Simulation summary

Formula; Symmetry; Case; Theory; Remark; Result; experimental value
CsCl-type InRh; #221; +1.5% uniaxial strain along [111]; MS-B86bl; -; volume per atom 16.6 A^3/atom; unstrained InRh (Pm-3m): volume 16.32 Å³/atom (diffraction)
hexagonal La2O3; -; -; DFT-PBEsol; -; total (electronic + ionic) dielectric constant 26.2; static permittivity 30 (approximate)
RuAsTe; #4; -; GLLB-SC; -; harmonic average of the effective mass of holes over crystal directions 0.778 m0; -
SrPtCu4; P-6m2; -; DFT-PBEsol; -; D(E) averaged from about 0.2 eV below to about 0.2 eV above E_F 0.297 states/eV per atom; -
CdPdZrMg; #216; -; DFT-r2SCAN; -; "D(E) averaged from about 0.2 eV below to about 0.2 eV above E_F 0.488 states/eV per atom; avg. Fermi velocity v_F 4.435 10⁵ m/s; Hill shear modulus 35.08 GPa; VRH-averaged elastic modulus E 94.78 GPa; C11 130.8 GPa; C12 93.67 GPa"; -
ZnAg2SiSSe3; #8; on the lattice of Ag2CdSiSSe3; DFT-PBEsol; -; "Hill shear modulus 19.32 GPa; VRH-averaged elastic modulus E 51.03 GPa; Poisson's ratio from the Hill-averaged bulk and shear moduli 0.321; speed of sound (longitudinal, polycrystalline) 3.832 km/s; transverse elastic wave velocity in the polycrystal 1.968 km/s"; -
guanajuatite (Bi2Se3); -; -0.75% biaxial strain in the (001) plane; GW (G0W0@r²SCAN); -; calculated VBM–CBM gap 1.49 eV; unstrained Bi2Se3 (R-3m): band gap 0.3 eV (298 K)
Sn2BiGaSe2S3; Cm; -; DFT-HSE06; -; "strong optical absorption onset E_onset at 10 μm⁻¹ 1.772 eV; optical reflectance for 589 nm light 46.86 %; n at 589 nm 5.147; k (589 nm) 0.978; n at 193 nm 1.348; k (193 nm) 2.030"; -
CsH3Zn2S2O10; #12; -; DFT-PBEsol; -; "harmonic average of the effective mass of holes over crystal directions 2.150 m0; Hill shear modulus 17.36 GPa; VRH-averaged elastic modulus E 42.56 GPa; Poisson's ratio from the Hill-averaged bulk and shear moduli 0.226; speed of sound (longitudinal, polycrystalline) 3.705 km/s"; -
Nb2TiZr3Ge4; #38; +2.25% shear strain between [001] and [010]; optB88-vdW; -; D(E) averaged from about 0.2 eV below to about 0.2 eV above E_F 0.484 states/eV per atom; -
In4AuNi2; #166; -; DFT-PBEsol; -; bulk modulus B_0 95 GPa; -
Al2CoIr2VTi2; #23; -; DFT-r2SCAN; -; formation energy per atom -0.86 eV per atom; -
Mn2LaBaS5; #123; +1.5% biaxial strain in the (001) plane; DFT-PBEsol; -; out-of-plane strain ε_⊥ for the (001) orientation -0.780 %; -
Sc4Sn3Ge; Pmm2; -1% uniaxial strain along [001]; DFT-r2SCAN; -; "a-axis lattice constant 4.052 Å; unit-cell edge length b 4.207 Å; cell length c 10.56 Å; density 5.614 g cm⁻³; average nearest-neighbour interatomic distance 2.853 Å; minimum first-shell coordination distance d_min of Sn 2.842 Å"; -
Cd2Zn2SeTe3; P-4m2; -; mBJ; -; "strong optical absorption onset E_onset at 10 μm⁻¹ 2.935 eV; optical reflectance for 589 nm light 23.63 %; n at 589 nm 2.888; k (589 nm) 0.103; n at 193 nm 1.784; k (193 nm) 2.074"; -
C14H4S12; #2; +1.2% biaxial strain in the (010) plane; DFT (LDA); -; harmonic average of the effective mass of holes over crystal directions 1.476 m0; -
Co3GeTe2; #194; -; r²SCAN+rVV10; -; volume per atom 17.8 A^3/atom; -
VMn4Mo5; P4/mmm; -; DFT-r2SCAN; doubtful: a missing or small moment may come from starting with too little spin, or none; "a-axis lattice constant 2.993 Å; cell length c 14.90 Å; density 9.338 g cm⁻³; average nearest-neighbour interatomic distance 2.585 Å"; -
Ga3Ni2Co2Hf; #115; -; DFT-r2SCAN; -; D(E) averaged from about 0.2 eV below to about 0.2 eV above E_F 0.756 states/eV per atom; -
NbTaHfN3; #156; -; DFT-PBEsol; -; volume per atom 10.8 A^3/atom; -
Hf3SSe3Te2; #8; -1.6% biaxial strain in the (100) plane; rev-vdW-DF2; -; volume per atom 25.8 A^3/atom; -
NaLaNiCuAs2; P-6m2; -0.8% biaxial strain in the (0001) plane; PET-OMat-S (machine-learned potential); -; volume per atom 20.4 A^3/atom; -
NbMo2VO8; #10; +1% biaxial strain in the (100) plane; DFT-r2SCAN; -; "D(E) averaged from about 0.4 eV below to about 0.4 eV above E_F 0.598 states/eV per atom; elastic strain energy 1.765 meV atom⁻¹; avg. in-plane stress (+ = tension) 2.776 GPa"; -
Cl; Cmce; +2.25% uniaxial strain along [100]; HSE06+D3; -; "maximum distance from Cl to its first-shell neighbors 1.971 Å; average transverse strain -0.571 %"; -
Zr4NO; #109; -; DFT-PBEsol; -; volume per atom 15.7 A^3/atom; -
Al8AgNi6Pt; #65; -; PET-OMat-S (machine-learned potential); -; lowest zone-centre optic mode frequency (negative when imaginary) 44.27 cm⁻¹; -
CuMn4Te8; #216; -; DFT-PBEsol; -; "D(E) averaged from about 0.4 eV below to about 0.4 eV above E_F 0.711 states/eV per atom; spin polarization near the Fermi level -18.50 %; Hill shear modulus 19.29 GPa; VRH-averaged elastic modulus E 49.70 GPa; C11 65.98 GPa; C12 25.60 GPa"; -
TaScS4; #10; -; DFT (LDA); -; D(E) averaged from about 0.2 eV below to about 0.2 eV above E_F 0.085 states/eV per atom; -
Al6Co5; #71; +1.6% uniaxial strain along [100]; HSE12s; -; "D(E) averaged from about 0.4 eV below to about 0.4 eV above E_F 0.249 states/eV per atom; elastic strain energy 3.201 meV atom⁻¹; uniaxial stress σ (positive in tension) 5.368 GPa"; -
TaP; I41md; -; DFT-HSE06; -; volume per atom 15.6 A^3/atom; -
Mn2ReAl5; Amm2; -; DFT (LDA); -; calculated VBM–CBM gap 0.00 eV; -
wurtzite Si0.5Ge0.5; #186; -; GW (G0W0@PBE); -; calculated E_g (direct) 0.905 eV; -